At the rVV10 level, In₂BiSbS₂ (No. 8) shows a theoretical band gap Eg of 0.50 eV.
At the BEEF-vdW level, ordered In₀.₈Al₀.₂Sb (No. 44) shows an E_form of -0.11 eV atom⁻¹.
According to BEEF-vdW, Ta₂CrRh₉ (No. 164) has a density of states within about 0.4 eV of the Fermi energy of 0.924 states/eV per atom, an electron spin polarization in an energy window around EF of 22.87 % and a largest local magnetic moment (spin contribution) of 2.315 μ_B.
At the HSE06 level, MgTi₂O₄ (No. 63) shows a theoretical band gap Eg of 0.00 eV.
At the WC level, SrPdCd4 (F-43m) shows a mean atomic volume of 21.2 Å3/atom.
According to HSE06, ordered W₀.₃₇₅Mo₀.₆₂₅ (No. 5) has a density of states within about 0.2 eV of the Fermi energy of 0.427 states/eV per atom.
At the PBEsol level, LuAlTa₂O₈ (No. 44) shows an electron effective mass m* of 0.84 mₑ.
At the PBEsol level, LaNiGa (No. 12) (remark: without LO-TO splitting) shows a highest phonon wavenumber at q = 0 (without LO–TO splitting) of 195 cm^-1.
According to PBEsol, Sr₂BN₂I (No. 166) (remark: doubtful) has a directionally averaged hole effective mass (harmonic mean) of 3.021 mₑ.
As measured, NaCl (Fm-3m) has a band gap of 8.5 eV (rock-salt, approximate). At the LDA level, rock-salt NaCl (Fm-3m) shows a theoretical band gap Eg of 5.19 eV.
In the lab, CdS (F-43m) shows a highest zone-centre phonon of 246 cm⁻¹ (film, 4.1 nm, 100 K, in situ resonant Raman). According to r2SCAN, rock-salt cadmium sulfide (+1% biaxial strain in the (110) plane) (remark: without LO-TO splitting) has a highest phonon wavenumber at q = 0 (without LO–TO splitting) of 139 cm^-1.
According to PBEsol, ordered InP₀.₈Sb₀.₂ (No. 44) has an E_form of -0.15 eV atom⁻¹.
At the r2SCAN level, copper zinc silicon sulfide (No. 31) (at 10 GPa) (remark: without LO-TO splitting) shows a highest phonon wavenumber at q = 0 (without LO–TO splitting) of 572 cm^-1.
According to PBEsol, MoFe2ScN (P4/mmm) (remark: not the ground state) has a second-order elastic constant C13 of 118.5 GPa, a second-order elastic constant C33 of 460.9 GPa, a second-order elastic constant C44 of 67.11 GPa, a largest local magnetic moment (spin contribution) of 1.769 μ_B, a Poisson's ratio (Hill) of 0.337 and a polycrystalline P-wave velocity of 6.337 km/s.
Experiment gives NiP2 (C2/c) a formation enthalpy of -0.578 eV/atom (298 K). According to LDA, monoclinic nickel diphosphide (No. 15) has an E_form of -0.46 eV atom⁻¹.
According to HSE06, ordered Cd₀.₅Zn₀.₅SiSb₁.₅P₀.₅ (No. 1) has a mean atomic volume of 26.4 Å3/atom.
At the PBEsol level, ordered InP₀.₇₅Sb₀.₂₅ (No. 121) shows an E_form of -0.15 eV atom⁻¹.
At the PBEsol+SOC level, NbTi₃N₄ (No. 47) (remark: doubtful: it includes the strain energy of another functional's geometry) shows an E_form of -1.72 eV atom⁻¹.
At the B3PW91 level, Rb₂Mg₂PBi (No. 99) shows a theoretical band gap Eg of 1.66 eV.
According to HSE12s+SOC, TaW₄ (No. 2) has a mean atomic volume of 16.2 Å3/atom.
Experimentally, ZrO2 (monoclinic, P21/c) at ambient pressure has a highest zone-centre phonon of 753 cm⁻¹ (powder, Raman spectroscopy). According to r2SCAN, rutile-type zirconia (at 2 GPa) (remark: without LO-TO splitting) has a highest phonon wavenumber at q = 0 (without LO–TO splitting) of 790 cm^-1.
At the PBEsol level, TaPt₄ (No. 87) shows a softest optical mode frequency at q = 0 (negative if unstable) of 101.2 cm^-1.
At the r2SCAN+D3(BJ)-ATM level, CuAgGe2N2O2 (Pm) shows a one-third of the trace of the high-frequency dielectric tensor of 5.110 and an orientationally averaged refractive index in the long-wavelength limit of 2.261.
At the OFR2 level, Hf2V2CN3 (Pmm2) shows a theoretical band gap Eg of 0.00 eV.
As measured, unstrained CaO (NaCl type, Fm-3m) has a band gap of 7.0 eV (approximate value). According to PBEsol0, rock-salt calcium oxide (No. 225) (+2% biaxial strain in the (110) plane, other dimensions held) has a theoretical band gap Eg of 5.92 eV.
According to r2SCAN, ordered Zn₀.₂Hg₀.₈S₀.₂Se₀.₂Te₀.₆ (No. 8) (remark: without LO-TO splitting) has a highest phonon wavenumber at q = 0 (without LO–TO splitting) of 233 cm^-1.
At the mBJ level, ordered In₀.₂Ga₀.₂Al₀.₆N (No. 160) (+3% biaxial strain in the (0001) plane, other dimensions held) shows a theoretical band gap Eg of 2.13 eV.
At the optB88-vdW level, Nb₂AlC (No. 166) (+3% biaxial strain in the (0001) plane, other dimensions held) shows a density of states within about 0.2 eV of the Fermi energy of 0.549 states/eV per atom and an average band velocity magnitude at EF of 4.098 10⁵ m/s.
According to rVV10, AsCl₂Br (No. 1) (at 6 GPa) has a softest optical mode frequency at q = 0 (negative if unstable) of 72.01 cm^-1.
Experiment gives unstrained SrRuO3 (perovskite, Pnma) an ordered moment of 1.4 μB (for Ru, neutron diffraction). At the PBEsol level, SRO (No. 140) (-1% uniaxial strain along [001]) shows a density of states within about 0.2 eV of the Fermi energy of 0.559 states/eV per atom, an electron spin polarization in an energy window around EF of -16.59 %, a largest local magnetic moment (spin contribution) of 0.907 μ_B, a strain energy Es of 1.114 meV/atom and a uniaxial stress σ (positive in tension) of -2.415 GPa.
At the rVV10 level, ZnAlCl₄ (No. 2) shows a bulk modulus B0 of 11 GPa.
At the PBEsol level, MoPdNi₂Ge₂ (No. 99) shows a mean atomic volume of 13.4 Å3/atom.